Calculated properties

Compound & Symmetry & Case & experimental value & Functional & Remark & Result \\
\hline
CdHg₂Se₃ & Imm2, orthorhombic & - & - & MACE-MPA-0 (machine-learned potential) & - & modulus of rigidity (Hill average) 12.96 GPa; VRH-averaged elastic modulus E 35.01 GPa; Voigt-Reuss-Hill Poisson ratio ν_VRH 0.350; longitudinal sound speed in the polycrystalline material 2.891 km s⁻¹; transverse acoustic velocity vT in polycrystalline form 1.387 km s⁻¹; θD from elastic constants 148.1 K \\
rutile germanium dioxide & - & under biaxial strain of +3% in the (001) plane & unstrained GeO2 (rutile, P42/mnm): band gap 4.68 eV & HSE06@PBE & - & calculated electronic band gap 2.78 eV \\
ilmenite-type manganese metagermanate & - & -1.2% strain applied along the [0001] axis & unstrained MnGeO3 (Pbca): volume 12.20 Å³/atom (diffraction) & rigid-ion Morse (force field) & - & atomic volume 10.5 Å³ per atom \\
TiSiC₂ & Cm, monoclinic & under biaxial strain of +1.2% in the (001) plane & - & PET-OMat-S (machine-learned potential) & - & strain energy Es 3.353 meV/atom; average in-plane normal stress (+ tensile, − compressive) 3.760 GPa \\
Li₃Al & I4/mmm, tetragonal & - & - & rSCAN & doubtful: it includes the strain energy of another functional's geometry & formation enthalpy -0.08 eV/atom \\
TaNi₃Cu₃Ga & Pmmm, orthorhombic & - & - & MACE-MPA-0 (machine-learned potential) & - & bulk elastic modulus 155 GPa \\
Pt₃PdGe₄ & Pm, monoclinic & -2% strain applied along the [010] axis & - & PET-OMAD-S (machine-learned potential) & - & atomic volume 16.0 Å³ per atom \\
In₄Se₃S & R3m, rhombohedral & - & - & PBE+D3(BJ) & - & atomic volume 28.5 Å³ per atom \\
HfZr₄O₁₀ & I4/m, tetragonal & (100) biaxial strain, ε∥ = +1.5%, ε⊥ = 0 & - & DFT (r2SCAN) & - & calculated direct band gap 3.986 eV \\
CaCu2O2 & I41/amd & - & - & PET-OMAD-S (machine-learned potential) & - & atomic volume 12.8 Å³ per atom \\
Be₃CoO₄ & I4̄2m, tetragonal & - & - & r²SCAN+rVV10 & - & electron band mass 1.03 m₀ \\
Mg₅ZnSe₆ & P4/mmm, tetragonal & - & - & MACE-MPA-0 (machine-learned potential) & - & lowest ω_opt(Γ) (< 0 if imaginary) -30.01 cm⁻¹ \\
Sr₂MgB₂O₆ & C2/m, monoclinic & under biaxial strain of -1.5% in the (010) plane & unstrained Sr2MgB2O6 (C2/m): volume 11.35 Å³/atom (113 K, diffraction) & DFT (PBE) & - & atomic volume 11.4 Å³ per atom \\
ZnAl₂SnN₄ & Pm, monoclinic & - & - & DFT (PBEsol) & - & electron band mass 0.17 m₀ \\
LaCu2 & P6/mmm & - & - & PET-OMat-S (machine-learned potential) & - & formation enthalpy -0.23 eV/atom \\
HfCu & Pm3̄m, cubic & - & - & DFT (PBE) & - & density of electronic states g(E) within roughly 0.2 eV on either side of the Fermi level 1.508 states/eV per atom; average electron speed at the Fermi level 2.499 10⁵ m/s; modulus of rigidity (Hill average) 25.09 GPa; VRH-averaged elastic modulus E 70.70 GPa; elastic stiffness coefficient c11 144.2 GPa; elastic stiffness coefficient c12 121.7 GPa \\
MgRuO₃ & R3̄, rhombohedral & - & - & DFT-LDA & doubtful: it includes the strain energy of another functional's geometry & formation enthalpy -1.96 eV/atom \\
MgCoO2 & R-3m & at 6 GPa & - & DFT (r2SCAN) & - & calculated electronic band gap 0.65 eV \\
GaAlO3 & R3c & - & - & DFT (PBE) & - & D_calc 5.121 g/cc; average distance from each atom to its closest neighbor 1.901 Å \\
Hf₃Cu₄Ga₂ & P6̄2m, hexagonal & - & - & PW91+SOC & - & density of electronic states g(E) within roughly 0.2 eV on either side of the Fermi level 0.510 states/eV per atom \\
SrAl₂HfO₆ & P4/mmm, tetragonal & - & - & hybrid DFT (HSE06) & - & calculated direct band gap 4.250 eV \\
CsSnI₂Br & P4/mmm, tetragonal & Pmmm ordered phase & - & DFT (r2SCAN) & doubtful: it includes the strain energy of another functional's geometry & configurational energy (P4/mmm ordering taken as zero) -0.046 meV/atom \\
Zr₂CN & P3̄m1, trigonal & - & - & DFT (r2SCAN) & - & density of electronic states g(E) within roughly 0.4 eV on either side of the Fermi level 0.222 states/eV per atom \\
GeVCSn & P3m1 & - & - & DFT (PBEsol) & - & atomic volume 18.0 Å³ per atom \\